HSE06+D3 gives Bi$_2$Se$_2$S (space group Pnma, #62) a calculated band gap of 1.39 eV. band alignment in G0W0 (on r²SCAN's bands) predicts that the (110) surface of zinc-blende BP (space group F-43m) has an ionisation energy by G0W0 of 6.46 eV and an electron affinity by G0W0 at the most stable face of 4.32 eV. r2SCAN gives O$_\text{i}$ in A15 Nb$_3$Te (remark: in a cell of 16 atoms) a binding energy of one added O atom of 2.41 eV and a volume that one added O atom takes up of 12.6 Å³. r2SCAN predicts that LiB$_6$N$_4$ (space group P$\bar{3}$, #147) has a formation energy of -0.89 eV per atom. r2SCAN gives Ra$_7$Ba$_{25}$O$_{32}$ (space group R$\bar{3}$m, #166) a bulk modulus of 74 GPa. r2SCAN gives BeGeAs$_2$(100) (space group Pca2$_1$, #29) a surface energy of 0.96 J/m². HSE06 gives Na8Au2Te5Cl30 (space group P-1) a calculated band gap of 2.98 eV. PBEsol predicts that A15 Mo$_3$Sn (space group Pm$\bar{3}$n, #223) has a volume of 16.2 Å³ per atom. r²SCAN+rVV10 predicts that LaTa$_3$W$_3$MoS$_{14}$ (space group P$\bar{6}$, #174) (non-spin-polarized) has a formation energy of -1.22 eV per atom. r2SCAN gives Tc$_3$Co(02$\bar{2}$1) (space group R$\bar{3}$m, #166) a surface energy of 2.83 J/m². r2SCAN predicts that ordered Mg$_{1.5}$Hg$_{0.5}$Pt$_3$Ga (space group P4/mmm, #123) has a volume of 15.4 Å³ per atom. r²SCAN+rVV10 gives Zn$_4$GeTe$_5$ (space group I$\bar{4}$, #82) a shear modulus of 4 GPa and a Young's modulus of 12 GPa. r2SCAN gives Ta$_2$Ru$_2$SnTe(211) (space group I$\bar{4}$2d, #122) (remark: may be polar) a surface energy of 2.08 J/m². r2SCAN gives NbO(AsO$_4$) (space group Pna2$_1$, #33) a formation energy of -2.10 eV per atom. the study of a defect in HSE06 (on r²SCAN's structures) predicts that F$_\text{O}$ in SrAs$_2$O$_6$ (space group P6$_3$/mcm, #193) has a defect's acceptor level by HSE06, above the valence-band top of 4.47 eV, a defect's deepest level by HSE06, from the nearer band edge of 1.10 eV and a dopant donor level below the conduction-band bottom, by HSE06 of 1.10 eV. r2SCAN predicts that AlNbO3 (space group P-62m) has a density of 5.31 g/cm³, an energy above competing phases of 25 meV/atom and a cohesive energy of 6.63 eV/atom. r2SCAN predicts that ThRu$_3$ (space group Cmcm, #63) has a density of 12.43 g/cm³, an energy above competing phases of 142 meV/atom, a cohesive energy of 6.34 eV/atom and a states at Fermi level of 0.77 per eV per atom. r²SCAN+rVV10 predicts that Nb6I13F (space group Cmc21) has a shear modulus of 11 GPa and a Young's modulus of 27 GPa. band alignment in G0W0 (on r²SCAN's bands) predicts that Ta$_2$W$_2$O$_{11}$(0001) (space group R$\bar{3}$m, #166) has an ionisation energy by G0W0 of 10.31 eV and an electron affinity by G0W0 at the most stable face of 5.50 eV. r2SCAN gives ThTe$_2$ (space group P$\bar{3}$m1, #164) a calculated least direct gap of 2.09 eV. r2SCAN gives SrCeGd$_{11}$Cu$_3$O$_{24}$(01$\bar{1}$) (space group P1, #1) a surface energy of 0.89 J/m². r²SCAN+rVV10 gives GeN (space group P6$_3$/mmc, #194) a density of 5.49 g/cm³, an energy above competing phases of 210 meV/atom and a cohesive energy of 4.42 eV/atom. the study of a defect in DD-RSH-CAM (with r²SCAN's lattice and size correction) predicts that V$_\text{O}$ in LuOF (space group R$\bar{3}$m, #166) has an anion vacancy's donor level below the conduction-band bottom, by DD-RSH-CAM of 2.74 eV, a defect's acceptor level by DD-RSH-CAM, above the valence-band top of 7.51 eV and a defect's deepest level by DD-RSH-CAM, from the nearer band edge of 2.80 eV. r2SCAN gives ZrCoH$_2$ (space group Cmcm, #63) a density of 6.55 g/cm³, an energy above competing phases of 57 meV/atom, a cohesive energy of 4.18 eV/atom and a states at Fermi level of 0.21 per eV per atom. r2SCAN predicts that Re$_3$B$_4$(0001) (space group P6$_3$/mmc, #194) has a work function of 4.42 eV. the Hubbard-I limit (on PBEsol, with multiplets scaled to measurement) gives orthorhombic DyAlO$_3$ a f ion's valence in the Hubbard-I limit of 3 and an energy to bring an electron from the filled bands into the f shell, in the Hubbard-I limit of 5.7 eV. r2SCAN gives A15 Mo$_3$Ga a volume of 15.1 Å³ per atom. As measured, Mo3Ga (Pm-3n) has a volume of 15.11 Å³/atom (300 K, diffraction). r2SCAN gives Ca$_3$MgSnTe$_5$ (space group R$\bar{3}$m, #166) a formation energy of -1.38 eV per atom. r2SCAN gives YInS$_2$ (space group R$\bar{3}$m, #166) a formation energy of -1.62 eV per atom. HSE06 gives GdBiV$_6$O$_{18}$ (space group P1, #1) a calculated band gap of 3.95 eV. r2SCAN predicts that Sc$_4$O$_5$ (space group I4/m, #87) (non-spin-polarized) has a density of 4.13 g/cm³, a cohesive energy of 6.85 eV/atom and a states at Fermi level of 0.326 per eV per atom. r²SCAN+rVV10 predicts that Cs$_2$MnSe$_2$ (space group P2/m, #10) has a formation energy of -1.27 eV per atom.